First-principles data

Compound & Space group & System & lab value & Functional & Result \\
\hline
rock-salt ZnO & - & - & ZnO (P63mc): volume 11.80 Å³/atom (diffraction) & DFT (LDA) & V/N 9 Å³/atom \\
rhombohedral Ga$_4$AlN$_2$As$_3$ & R3m & +1% (0001) biaxial strain & - & DFT (LDA) & DOS within ~0.2 eV of E$_F$ 0.071 states/eV per atom \\
BaCu2Si & R3m & - & - & DFT-PBEsol & V/N 21 Å³/atom \\
orthorhombic Ti$_2$MoGe$_6$ & C222 & -0.5% (001) biaxial strain & - & DFT (LDA) & DOS within ~0.2 eV of E$_F$ 0.316 states/eV per atom; ΔE vs. the undeformed cell 0.792 meV/atom; average in-plane stress (tensile positive) -1.740 GPa \\